Calculated properties

rev-vdW-DF2 predicts that ZnGeO2 (Pnma) (on the lattice of SnGeO2) has a computed minimum vertical band gap of 1.386 eV. PBE+D3(BJ) predicts that trigonal WMoS$_3$Se (P3m1, #156) (-1.5% biaxial strain parallel to (0001)) has a computed minimum vertical band gap of 1.313 eV. DFT (PBE) predicts that hexagonal InAlS$_3$ (P6$_3$/mmc, #194) (same cell size and shape as InAlSe$_3$) has a computed minimum vertical band gap of 0.164 eV. PBE0@PBE predicts that a sheet of WMoSe4 has a computed minimum vertical band gap of 2.678 eV. DFT (PBE) gives monoclinic ordered Ga$_{0.75}$Al$_{0.25}$N (Cm, #8) a computed minimum vertical band gap of 2.518 eV. In the lab, Ga0.75Al0.25N (alloy, P63mc) shows a band gap of 3.95 eV (film, 106 nm, 300 K, spectroscopic ellipsometry). HSE06@PBE gives monoclinic YLuTa$_2$O$_8$ (C2, #5) (-2.4% biaxial strain parallel to (001)) a computed minimum vertical band gap of 6.008 eV. DFT (PBEsol) gives cubic Ca$_2$TiSiO$_6$ (Fm-3m, #225) (+1.5% biaxial strain parallel to (001)) a computed minimum vertical band gap of 2.374 eV. optB88-vdW predicts that rhombohedral ordered PbS$_{0.5}$Te$_{0.5}$ (R-3m, #166) (+1% (11-20) biaxial strain, out-of-plane dimension fixed) has a computed minimum vertical band gap of 0.777 eV. PBEsol+D3(BJ) predicts that Ga3AlP2As2 (Amm2) (+2.4% uniaxial strain along [010], other dimensions held) has a computed minimum vertical band gap of 0.774 eV. GW (G0W0@PBE) gives monoclinic InGa$_3$Al$_2$P$_6$ (Pm, #6) (ε_[010] = +0.5%, uniaxial) a computed minimum vertical band gap of 2.193 eV. HSE06 hybrid DFT gives α-lithium iodate (ε_[0001] = +2%, uniaxial) a computed minimum vertical band gap of 4.980 eV. HSE06@PBE predicts that La2LuAl3O9 (Cmmm) has a computed minimum vertical band gap of 5.351 eV. HSE06 hybrid DFT predicts that rhombohedral FeAlO$_3$ (R32, #155) (under 4 GPa pressure) has a computed minimum vertical band gap of 3.939 eV and a largest local magnetic moment (spin contribution) of 3.918 Bohr magnetons. TASK predicts that hexagonal WSeTe (P6$_3$mc, #186) (ε_[11-20] = -1%, uniaxial) has a computed minimum vertical band gap of 1.645 eV. HSE06 hybrid DFT predicts that GeSi7 (P-4m2) has a computed minimum vertical band gap of 1.348 eV. PBE0@PBE predicts that GaAl2P3 (Cm) (+4.5% uniaxial strain along [001], other dimensions held) has a computed minimum vertical band gap of 3.047 eV. r2SCAN meta-GGA gives hexagonal CdZn$_2$Se$_3$ (P6$_3$mc, #186) a computed minimum vertical band gap of 1.357 eV. HSE06 hybrid DFT gives HfTiO4 (Pc) (+1.5% uniaxial strain along [001]) a computed minimum vertical band gap of 5.017 eV. PBE0 gives KCuTiN2 (P-4m2) (+1% biaxial strain in the (001) plane) a computed minimum vertical band gap of 2.997 eV. HSE06 hybrid DFT predicts that monoclinic disilicon hexabromide (C2/m, #12) (sheared by +2.25% between the [100] and [010] axes) has a computed minimum vertical band gap of 5.129 eV. HSE06@PBE gives trigonal GeSi$_5$C$_6$ (P3m1, #156) (same cell size and shape as SnSi$_5$C$_6$) a computed minimum vertical band gap of 4.081 eV. mBJ gives tetragonal Sr$_3$HfTiO$_7$ (I4mm, #107) a computed minimum vertical band gap of 3.203 eV. r2SCAN0 predicts that orthorhombic Ga$_4$P$_2$AsSb (Pmm2, #25) (+2% biaxial strain parallel to (100)) has a computed minimum vertical band gap of 1.559 eV. DFT-LDA gives Hg2CdTe3 (C2) (+2.4% biaxial strain in the (001) plane) a computed minimum vertical band gap of 0.455 eV. PBE+D3(BJ) predicts that trigonal ordered WS$_{0.5}$Se$_{1.5}$ (P3m1, #156) has a computed minimum vertical band gap of 1.316 eV. DFT (PBE) predicts that beta-carborundum (ε_[110] = +3.6%, uniaxial) has a computed minimum vertical band gap of 4.232 eV. In the lab, unstrained SiC (cubic, F-43m) shows a smallest direct gap of 6.0 eV (300 K). DFT (PBE) gives rhombohedral InGa$_2$AlAs$_4$ (R3m, #160) (remark: doubtful: the gap is so narrow that the bands may be crossed or inverted) a computed minimum vertical band gap of 0.030 eV. PBE0@PBE predicts that orthorhombic disilicon dinitride oxide (Cmc2$_1$, #36) (ε_[010] = +1.2%, uniaxial) has a computed minimum vertical band gap of 7.123 eV. DFT (PBEsol) predicts that orthorhombic scandium orthotantalate (Cmc2$_1$, #36) has a computed minimum vertical band gap of 3.388 eV. BLYP gives rhombohedral ordered Cd$_{0.2}$Zn$_{0.8}$S (R3m, #160) a computed minimum vertical band gap of 1.389 eV. Measurements on Cd0.2Zn0.8S (alloy, F-43m) find a band gap of 3.25 eV (film, 190 nm, optical absorption). GFN1-xTB (tight binding) predicts that trigonal TiSi$_7$C$_8$ (P3m1, #156) (-1.5% biaxial strain parallel to (0001)) has a computed minimum vertical band gap of 0.672 eV. DFT (PBE) gives aktashite (Cu$_6$Hg$_3$As$_4$S$_{12}$) (ε_[0001] = -1.5%, uniaxial) a computed minimum vertical band gap of 0.450 eV.